Sc2RhGeSi (space group C2/m), (010) face, 8.0 Å film | DFT (r2SCAN) | density of electronic states g(E) within roughly 0.2 eV on either side of the Fermi level: 0.787 states/eV per atom
dittmarite-type KH2MnPO5, (100) face, 5.7 Å film | DFT (r2SCAN) (remark: not the ground state) | film thickness t from the outermost nuclear positions: 4.831 angstrom | shortest nearest-neighbor distance: 0.977 angstrom
Rb3RhH6 (space group Fm-3m), (110) face, 12.2 Å film | hybrid DFT (HSE06) | electron affinity χ: 1.30 eV
Zr2TiNi (space group P4mm), (110) face, 4.4 Å film | AM05 | calculated band gap: 0.00 eV
LiAgGa2S4 (space group I-42m), gallium-site tin, 1 in 8 | DFT (PBEsol) | calculated widest DOS gap near the Fermi level E_F: 0.749 eV | calculated energy of the lowest unoccupied state relative to the highest occupied state: 0.000 eV
ordered Hg0.4Zn0.6Se0.4Te0.6 (space group R3m) | DFT (PBEsol) | lowest optical phonon frequency at Γ (imaginary shown as negative): 19.87 cm-1
BaCaAu2 (space group P4/mmm), Zr substituting for Ca, 1 in 8 | DFT (r2SCAN) | substitution energy E_sub: 0.97 eV
NaZnAsO4 (space group I-4), (100) face, 7.7 Å film | hybrid DFT (HSE06) | electron affinity χ: 3.73 eV
nine-layer rhombohedral BaRuO3, ruthenium-site platinum (site 1 of 2), 1 in 6 | DFT (r2SCAN) | cell parameter a: 5.746 angstrom | cell length c: 21.89 angstrom | average nearest-neighbor distance at the 6-coordinate dopant site: 2.026 angstrom | relative change in mean atomic volume: 1.377 %
Sr3MnN3 (space group Cmcm), Zn substituting for Mn, 1 in 4 | hybrid DFT (HSE06) | calculated widest DOS gap near the Fermi level E_F: 1.120 eV | calculated energy of the lowest unoccupied state relative to the highest occupied state: 1.120 eV | net spin magnetic moment per cell: 3 μB | largest local spin magnetic moment μ_spin: 1.873 μB
Ga4TeS3 (space group Cm), P substituting for S (site 1 of 3), 1 in 12 | HSE06+D3(BJ) | calculated widest DOS gap near the Fermi level E_F: 1.435 eV | calculated energy of the lowest unoccupied state relative to the highest occupied state: 0.000 eV
Ti2NbP (space group Cmcm) | N12 | formation energy per atom: -0.99 eV atom⁻¹
AuCu4 (space group I4/m) | DFT (PBEsol) | lowest optical phonon frequency at Γ (imaginary shown as negative): 122.1 cm-1
AgGaO2 (space group Pna2_1), gallium-site lead, 1 in 8 | PET-OMat-S (machine-learned potential) | substitution energy E_sub: 2.94 eV
MgGa6Al (space group P4/mmm), gallium-site tin (next to 8 Ga and 4 Mg), 4.17% Sn | r2SCAN-L | density of electronic states g(E) within roughly 0.4 eV on either side of the Fermi level: 0.370 states/eV per atom
Cu2SnCl6 (space group R3), sheet, 2 layers | rVV10 | calculated band gap: 0.40 eV
SrCuMnSe3 (space group P2_1/m), neutral manganese-on-copper antisite defect, 24-atom cell, from the pure elements | DFT (PBEsol) | defect formation enthalpy ΔH_f: 0.32 eV
γ-TaNO | DFT (PBEsol) (remark: doubtful: it relaxed to a cell whose proportions differ from the given one's by over 8%) | calculated widest DOS gap near the Fermi level E_F: 2.223 eV | calculated energy of the lowest unoccupied state relative to the highest occupied state: 2.223 eV [measured: optical gap 2.15 eV (roughly, at an unstated temperature)]
defect stannite ZnGa2Se4 (space group I-42m), Si substituting for Ga, 1 in 10 | hybrid DFT (HSE06) | calculated widest DOS gap near the Fermi level E_F: 1.908 eV | calculated energy of the lowest unoccupied state relative to the highest occupied state: 0.000 eV [measured: undoped ZnGa2Se4 (defective stannite, I-42m): band gap 2.44 eV (single crystal, 0 K, temperature-dependent optical absorption)]
SrCa8Mg4 (space group I4/mmm) | hybrid DFT (HSE06) | density of electronic states g(E) within roughly 0.4 eV on either side of the Fermi level: 0.792 states/eV per atom
B2 ScZn (space group Pm-3m), (110) surface, 11.7 Å film | DFT (PBEsol) | calculated band gap: 0.00 eV
Ta3CuAu2Zn6 (space group Cmmm) | r2SCAN+rVV10 | density of electronic states g(E) within roughly 0.4 eV on either side of the Fermi level: 0.341 states/eV per atom | TaCuZn2–TaAuZn2 mixing energy (P4/mmm endmembers as reference): -4.080 meV per atom
ZrTiCoPd (space group P4mm), (110) surface, 8.3 Å film | MS-PBEl (remark: doubtful: it includes the strain energy of another functional's geometry) | surface energy: 1.69 J/m^2
tetragonal CrB (space group I41/amd), (100) surface, 7.2 Å film | DFT (PBEsol) | surface energy: 4.50 J/m^2
ordered Mg0.25Cd0.25Zn0.5S (space group I-42m), zinc-site copper, 1 in 8 | DFT (r2SCAN) | substitution energy E_sub: 2.06 eV
TiMo3 (space group Fm-3m), (110) surface, 4.4 Å film | DFT (PBEsol) | surface energy: 2.82 J/m^2
Nb3Rh (space group P4/mmm), niobium-site titanium (next to 8 Nb), 1 in 24 | SevenNet-0 (machine-learned potential) | substitution energy E_sub: -0.16 eV
Sr3Ir2Ga4 (space group C2/m), (010) surface, 6.7 Å film | HSE12s | density of electronic states g(E) within roughly 0.2 eV on either side of the Fermi level: 0.406 states/eV per atom
MgTl2SnS4 (space group I-42m), tin-site antimony, 1 in 4 | DFT (PBEsol) | substitution energy E_sub: 1.46 eV
WPt5Cu4 (space group P4/mmm), (110) face, 5.9 Å film | EAM (force field) | surface energy: 2.38 J/m^2
Y2ZnGeN4 (space group Pm), nitrogen-site sulfur (next to 2 Ge), 1 in 16 | r2SCAN+D3(BJ)-ATM | substitution energy E_sub: -1.89 eV
Sr2TaNb4CO8 (space group C2), far pair | HISS | density of electronic states g(E) within roughly 0.4 eV on either side of the Fermi level: 0.116 states/eV per atom